{"formula": "GePb3SSe2Te", "case": "two-dimensional structure, +0.75% uniaxial strain along the shortest lattice vector", "xc": "PBEsol", "remark": "doubtful", "ionization potential [eV]": 4.7}
{"formula": "AlGaNSb", "sg": "P3m1", "xc": "SevenNet-l3i5 (machine-learned potential)", "mean atomic volume [A^3/atom]": 19}
{"formula": "ordered W0.5Mo0.5Al5", "sg": "P312", "case": "[11-20]–[1-100] shear strain: +1.12%", "xc": "PBEsol", "mean nearest-neighbour (NN) spacing [Å]": 2.737, "minimum first-shell coordination distance d_min of Al [Å]": 2.730, "maximum first-shell bond length around aluminum [Å]": 2.880}
{"formula": "HfTe2", "sg": "P63mc", "xc": "LDA", "DOS within ~0.2 eV of E_F [states/eV per atom]": 0.319}
{"formula": "ordered Ga0.5Al0.5N", "sg": "Cm", "case": "Cm configuration, 56% heteroatomic pairs", "xc": "PBEsol", "density [g/cm^3]": 4.745, "mean nearest-neighbour (NN) spacing [Å]": 1.905, "unit cell dimension a [Å]": 11.55, "unit cell dimension b [Å]": 3.147, "unit-cell edge length c [Å]": 7.457, "β (conventional cell) [°]": 105.0}
{"formula": "CaCrO5Si", "sg": "C2/c", "xc": "PBE+U", "mean atomic volume [A^3/atom]": 11}
{"formula": "F2HfMoN2", "sg": "P-4m2", "xc": "PBEsol", "computed bandgap [eV]": 0.0}
{"formula": "AgEuSi2", "sg": "I41/amd", "xc": "PBE+U", "mean atomic volume [A^3/atom]": 21}
{"formula": "BiSeBr", "sg": "Pnma", "xc": "HSE06@PBE", "computed bandgap [eV]": 2.1, "measured": "band gap = 1.5 eV (experimental value quoted from Springer Materials)"}
{"formula": "CaH2O2", "sg": "P-3m1", "case": "-0.75% biaxial strain in the (0001) plane", "xc": "rSCAN", "direction-averaged hole mass m_h (harmonic mean) [m₀]": 1.306}
{"formula": "Ag2Cl3K", "sg": "Immm", "xc": "LDA", "remark": "without LO-TO splitting", "maximum zone-center phonon frequency (no LO-TO splitting) [1/cm]": 264}
{"formula": "Se2Ta", "case": "two-dimensional structure, -3% uniaxial strain along the shortest lattice vector", "xc": "LDA", "work function Φ [eV]": 5.6}
{"formula": "H6HgPb2", "sg": "I4/mmm", "xc": "rev-vdW-DF2", "density of states at the Fermi level [states/eV per atom]": 0.152}
{"formula": "CHf", "sg": "Fm-3m", "case": "at the lattice parameters of TaC", "xc": "PET-OMAD-S (machine-learned potential)", "G_Hill [GPa]": 211.1, "Hill Young's modulus E_H [GPa]": 536.5, "single-crystal elastic constant C11 [GPa]": 845.2, "single-crystal elastic constant C12 [GPa]": 162.9, "single-crystal elastic constant C44 [GPa]": 151.5, "measured": "unstrained CHf (B1 NaCl, Fm-3m): C12 = 114 GPa (298 K), C44 = 180 GPa (298 K); unstrained CHf (Fm-3m): shear modulus = 193 GPa (300 K), C11 = 500 GPa; unstrained CHf (rock salt, Fm-3m): Young's modulus = 424 GPa"}
{"formula": "S4Se4W3Zr", "sg": "P-6m2", "case": "(0001)-plane biaxial strain: +2.4%, cell clamped out of plane", "xc": "PBEsol", "DOS within ~0.4 eV of E_F [states/eV per atom]": 0.190}
{"formula": "GeW", "sg": "P213", "xc": "rev-vdW-DF2", "DOS within ~0.4 eV of E_F [states/eV per atom]": 0.622}
{"formula": "La3TiAl2O9", "sg": "Cmmm", "xc": "r2SCAN", "ΔH_f [eV per atom]": -3.6}
{"formula": "NaPSn", "sg": "P63mc", "xc": "PBEsol", "remark": "without LO-TO splitting", "maximum zone-center phonon frequency (no LO-TO splitting) [1/cm]": 318}
{"formula": "ordered MoSe0.5Te1.5", "case": "two-dimensional structure", "xc": "PBEsol", "remark": "doubtful", "conduction band minimum below the vacuum level [eV]": 4.0}
{"formula": "willemite-II N4Si3", "sg": "I-43d", "case": "under an applied pressure of 12 GPa", "xc": "GFN1-xTB (tight binding)", "mean atomic volume [A^3/atom]": 10, "measured": "N4Si3 (P63/m) at ambient pressure: volume = 10.39 Å³/atom (200 K, diffraction)"}
{"formula": "Ag3AuI4", "sg": "P3m1", "case": "-0.5% biaxial strain parallel to (0001)", "xc": "PBE+D3(BJ)", "relative change in the (0001) interplanar spacing [%]": 0.350}
{"formula": "NiAs-type AlP", "sg": "P63/mmc", "xc": "PET-OMat-S (machine-learned potential)", "lowest optical phonon frequency at Γ (imaginary shown as negative) [1/cm]": 164.8}
{"formula": "AgCl2Cu", "sg": "P-4m2", "xc": "PET-MAD-S 1.6+D3(BJ) (machine-learned potential)", "mean atomic volume [A^3/atom]": 19}
{"formula": "Mg3Sb2", "sg": "P-3m1", "xc": "PBEsol", "remark": "doubtful: the gap is so narrow that the bands may be crossed or inverted", "computed bandgap [eV]": 0.1, "measured": "band gap = 0.82 eV (α, 298 K)"}
{"formula": "Ba4PbTi5O15", "sg": "P4/mmm", "xc": "PBE", "mean atomic volume [A^3/atom]": 13}
{"formula": "BiLa2O6Ru", "sg": "R3", "case": "under an applied pressure of 7.5 GPa", "xc": "HSE06", "largest on-site spin moment [Bohr magnetons]": 0.810}
{"formula": "double perovskite InO6Sr2Ta", "xc": "MACE-MPA-0 (machine-learned potential)", "ΔH_f [eV per atom]": -2.9}
{"formula": "LiInO2", "sg": "R-3m", "xc": "MACE-MPA-0 (machine-learned potential)", "bulk elastic modulus [GPa]": 94}
{"formula": "CdCrSe2", "sg": "R3m", "case": "+2% uniaxial strain parallel to [11-20]", "xc": "PBE", "DOS within ~0.2 eV of E_F [states/eV per atom]": 0.525, "mean magnitude of the group velocity on the Fermi surface [10⁵ m/s]": 3.024, "spin polarization near E_F [%]": 100, "largest on-site spin moment [Bohr magnetons]": 3.965}
{"formula": "AgCd", "sg": "Fd-3m", "xc": "r2SCAN", "mean atomic volume [A^3/atom]": 19, "measured": "AgCd (Pm-3m): volume = 18.46 Å³/atom (diffraction)"}
{"formula": "MgO3Zn2", "sg": "Cmc21", "case": "+0.8% uniaxial strain parallel to [010]", "xc": "rigid-ion Morse (force field)", "strain energy per atom [meV atom⁻¹]": 0.224, "σ (uniaxial, tension positive) [GPa]": 0.773}
{"formula": "CsEuGa4H4", "sg": "P2/m", "xc": "PET-OMat-S (machine-learned potential)", "bulk elastic modulus [GPa]": 31}